With rigid-ion Morse (force field), we obtain for tetragonal BaTiO3 (P4mm) (-0.75% biaxial strain in the (001) plane) (remark: doubtful) a volume of 13 Å³ per atom. Measurements on unstrained BaTiO3 (P4mm) find a volume of 12.86 Å³/atom (diffraction).
Calculations on N2 Se1 Ti2 (Cmc2_1, orthorhombic) with PBE yield a volume of 19 Å³ per atom.
Calculations on lanthanum chromite (LaCrO3) (Pm-3m, cubic) (at the lattice parameters of LaVO3) with AM05 yield a theoretical band gap of 0.0 eV. In experiments on unstrained LaCrO3 (orthorhombic, Pnma), the optical gap is 3.4 eV (optical measurement).
Calculations on N1 Nb1 V1 (P3m1, trigonal) with PBE (remark: doubtful: it includes the strain energy of another functional's geometry) yield an energy of formation of -0.8 eV per atom.
With rSCAN, we obtain for ordered InAs0.25Sb0.75 (P3m1, trigonal) (remark: doubtful) a density of states within about 0.2 eV of the Fermi level of 0.029 states/eV per atom.
Calculations on Mg1 Pb1 (Pmma, orthorhombic) (ε_[010] = +1%, uniaxial) with PBEsol yield a lattice constant a of 5.326 Å, a lattice constant b of 3.575 Å, a lattice constant c of 5.324 Å, a density of 7.586 g/cm³, a mean distance to the nearest neighbour of 3.203 Å and a shortest distance from Mg to its first shell of neighbours of 3.203 Å.
With PBEsol, we obtain for N6 Nb3 Ta2 V1 (P3m1, trigonal) (ε_[1-100] = +1%, uniaxial) a lattice constant a of 2.923 Å, a lattice constant c of 16.92 Å, a density of 10.36 g/cm³, a mean distance to the nearest neighbour of 2.182 Å, a shortest distance from N to its first shell of neighbours of 2.114 Å and a longest distance from N to its first shell of neighbours of 2.222 Å.
With PBE, we obtain for Sr6SnPbO2 (Fm-3m) (on the lattice of Ca6SnPbO2) a longitudinal speed of sound in a polycrystal of 5.179 km/s, a transverse speed of sound in a polycrystal of 2.987 km/s and an elastic Debye temperature of 347.2 K.
Calculations on Li2MnF6 (P42/mnm) (-2.4% biaxial strain in the (001) plane, other dimensions held) with RPBE yield a net moment of 0.3 μB per atom.
With SevenNet-0 (machine-learned potential), we obtain for Al6N5As (P3m1) (remark: doubtful: it relaxed to a cell whose proportions differ from the given one's by over 8%) an elastic constant C44 of 48.91 GPa.
With PBE, we obtain for layered perovskite distrontium ruthenate (+1.6% isotropic strain within the (001) plane) a lattice constant a of 3.943 Å, a lattice constant c of 12.73 Å, a density of 5.708 g/cm³, a mean distance to the nearest neighbour of 2.132 Å, a shortest distance from Sr to its first shell of neighbours of 2.433 Å and a longest distance from Sr to its first shell of neighbours of 2.796 Å. In the lab, unstrained Sr2RuO4 (K2NiF4 type, I4/mmm) shows a = 3.87, c = 12.74 Å and a density of 5.911 g/cm³.
With PET-MAD-S 1.6 (machine-learned potential), we obtain for rock-salt hafnium carbide (Fm-3m, cubic) (+1.12% [001]/[110] shear strain) an energy relative to the unstrained cell of 0.741 meV/atom and a shear stress of 1.735 GPa.
With PBE, we obtain for zinc-blende gallium arsenide (F-43m, cubic) (-1% isotropic strain within the (001) plane) a volume of 24 Å³ per atom. When unstrained GaAs (F-43m) is measured, the volume is 22.59 Å³/atom (diffraction).
Calculations on Pb1 Pd1 Sr4 (Pmn2_1, orthorhombic) (ε_[010] = -1.2%, uniaxial) with PBE yield a volume of 37 Å³ per atom.
With EAM (force field), we obtain for Co1 Fe2 Ni1 (Pmmm, orthorhombic) (-2% isotropic strain within the (001) plane) a volume of 11 Å³ per atom.
With PBEsol, we obtain for Al1 B3 N4 (P3m1, trigonal) (-1% isotropic strain within the (11-20) plane) a theoretical smallest direct gap of 4.821 eV.
With HSE06@PBE, we obtain for SnSiC2 (P-4m2) (+3% biaxial strain in the (110) plane) a theoretical band gap of 1.4 eV.
With LDA, we obtain for wurtzite magnesium oxide a volume of 11 Å³ per atom. In experiments on MgO (Fm-3m), the volume is 9.34 Å³/atom (diffraction).
Calculations on Nb1 O8 Ti2 W1 (Pm, monoclinic) with r2SCAN yield a density of states within about 0.4 eV of the Fermi level of 0.410 states/eV per atom.
Calculations on ordered K1.5Na0.5SeO4 (P-3m1, trigonal) (at the lattice parameters of K3NaS2O8) with SevenNet-0+D3(BJ) (machine-learned potential) yield an elastic constant C44 of 19.22 GPa, a Poisson's ratio (Hill average) of 0.297, a longitudinal speed of sound in a polycrystal of 4.985 km/s, a transverse speed of sound in a polycrystal of 2.678 km/s and an elastic Debye temperature of 364.2 K.
With PBEsol, we obtain for beta-Sn (I41/amd) (at 3 GPa) a resistivity times mean free path, ρλ (in the basal plane) of 7.632 10⁻¹⁶ Ω m² and a resistivity times mean free path, ρλ (along c) of 8.848 10⁻¹⁶ Ω m².
Calculations on Bi1 Fe4 Na1 O8 (R3m, rhombohedral) with PBE (remark: not the ground state) yield a density of 5.854 g/cm³, a mean distance to the nearest neighbour of 1.987 Å, a lattice constant a of 5.962 Å, a lattice constant c of 16.12 Å and a mean distance from the Fe site to its first shell of neighbours of 2.021 Å.
Calculations on ordered In0.5Ga0.5As (P3m1, trigonal) with PBE yield an energy of formation of -0.3 eV per atom.
With LDA, we obtain for Hf5 Nb3 (Pm, monoclinic) a shortest distance from Hf to its first shell of neighbours of 2.743 Å and a longest distance from Hf to its first shell of neighbours of 3.140 Å.